r²SCAN gives rhombohedral Zr2U2C3N (R-3m) (remark: the magnetic order is undecided) a largest local moment of 1.30 μB, a Js of 0.06 T, an absolute spin polarisation at the Fermi level of 26 % and an E(lowest non-FM order) − E(FM) of -7 meV per magnetic atom.
r2SCAN+U gives monoclinic Fe3CoLi4O8 (C2/m) a largest local moment of 4.00 μB, a Js of 1.53 T and an E(lowest non-FM order) − E(FM) of 1 meV per magnetic atom.
r2SCAN+U predicts that orthorhombic AlCo2LiO4 (Pmn2_1) has a largest local moment of 2.48 μB, a Js of 0.00 T and an E(lowest non-FM order) − E(FM) of -28 meV per magnetic atom.
r2SCAN+U+rVV10 gives orthorhombic NiCl2 (Imm2) a largest local moment of 1.65 μB, a Js of 0.00 T and an E(lowest non-FM order) − E(FM) of -5 meV per magnetic atom. In experiments on NiCl2 (R-3m), the ordered moment is 2.11 μB (for Ni).
r2SCAN+rVV10 gives tetragonal CoBaN (P4/mmm) a largest local moment of 1.37 μB, a Js of 0.00 T and an E(lowest non-FM order) − E(FM) of -304 meV per magnetic atom.
r2SCAN+U+rVV10 predicts that orthorhombic MnCaBr4 (Fdd2) has a largest local moment of 4.55 μB, a Js of 0.00 T and an E(lowest non-FM order) − E(FM) of -12 meV per magnetic atom.
r2SCAN+U+rVV10 predicts that monoclinic SnCrCs2Cl6 (C2/c) has a largest local moment of 3.42 μB, a Js of 0.15 T and an E(lowest non-FM order) − E(FM) of 2 meV per magnetic atom.
r²SCAN predicts that Na3Li2Co3N3 (P-62m) has a largest local moment of 1.64 μB, a Js of 0.00 T and an E(lowest non-FM order) − E(FM) of -392 meV per magnetic atom.
r²SCAN predicts that orthorhombic CoMnSmSiC (Cmc2_1) (remark: 4f moments left out) has a largest local moment of 2.35 μB, a Js of 0.00 T, an absolute spin polarisation at the Fermi level of 0.0 % and an E(lowest non-FM order) − E(FM) of -23 meV per magnetic atom.
r2SCAN+D4 predicts that monoclinic LiIr2O6H3 (Cm) has a largest local moment of 0.43 μB, a Js of 0.21 T and an E(lowest non-FM order) − E(FM) of 3 meV per magnetic atom.
r²SCAN gives tetragonal YbSb2O4Cl (P4/mmm) a largest local moment of 0.91 μB, a Js of 0.00 T and an E(lowest non-FM order) − E(FM) of -3 meV per magnetic atom.
PBE predicts that monoclinic VBaCs2Br6 (P2_1/c) has a largest local moment of 2.53 μB, a Js of 0.00 T and an E(lowest non-FM order) − E(FM) of -2 meV per magnetic atom.
r2SCAN+rVV10 gives sanguite (KCuCl3) (P21/c) a largest local moment of 0.58 μB, a Js of 0.00 T and an E(lowest non-FM order) − E(FM) of -3 meV per magnetic atom.
r2SCAN+rVV10 predicts that orthorhombic CaC8O (Pmmm) (remark: the magnetic order is undecided) has a largest local moment of 0.06 μB, a Js of 0.01 T, an absolute spin polarisation at the Fermi level of 57 % and an E(lowest non-FM order) − E(FM) of 0.0 meV per magnetic atom.
r²SCAN predicts that tetragonal Fe8Ti3Zr (P-4m2) has a largest local moment of 2.51 μB, a Js of 0.97 T and an absolute spin polarisation at the Fermi level of 6 %.
r²SCAN predicts that monoclinic AuAgF5 (C2/c) has a largest local moment of 0.39 μB, a Js of 0.00 T and an E(lowest non-FM order) − E(FM) of -39 meV per magnetic atom.
r²SCAN predicts that tetragonal Ni8Mg (P4/mmm) has a largest local moment of 0.85 μB, a Js of 0.60 T, an absolute spin polarisation at the Fermi level of 71 % and an E(lowest non-FM order) − E(FM) of 8 meV per magnetic atom.
r2SCAN+rVV10 gives monoclinic Mn7Rb4As6 (C2) (remark: the magnetic order is undecided) a largest local moment of 4.12 μB and a Js of 0.00 T.
r2SCAN+U+rVV10 predicts that monoclinic Mn2O3 (Cc) has a largest local moment of 3.45 μB, a Js of 1.82 T and an E(lowest non-FM order) − E(FM) of 7 meV per magnetic atom. When Mn2O3 (Pbca) is measured, the ordered moment is 4.2 μB (for Mn, 2 K, neutron powder diffraction).
r²SCAN gives rhombohedral ReSrO3 (R-3c) a largest local moment of 1.18 μB, a Js of 0.00 T and an E(lowest non-FM order) − E(FM) of -429 meV per magnetic atom.
r²SCAN predicts that AgIrF7 (C2/m) has a largest local moment of 0.87 μB, a Js of 0.15 T and an E(lowest non-FM order) − E(FM) of 0.0 meV per magnetic atom.
r2SCAN+U+rVV10 predicts that tetragonal PdCoTl2Cl6 (P4/mmm) has a largest local moment of 2.60 μB, a Js of 0.00 T and an E(lowest non-FM order) − E(FM) of -90 meV per magnetic atom.
PBE predicts that monoclinic Ta2Hf3Fe2O13 (Cm) has a largest local moment of 3.34 μB, a Js of 0.00 T and an E(lowest non-FM order) − E(FM) of -6 meV per magnetic atom.
r2SCAN+rVV10 gives monoclinic Ni2LaSbO6 (C2/m) a largest local moment of 1.63 μB, a Js of 0.00 T and an E(lowest non-FM order) − E(FM) of -2 meV per magnetic atom.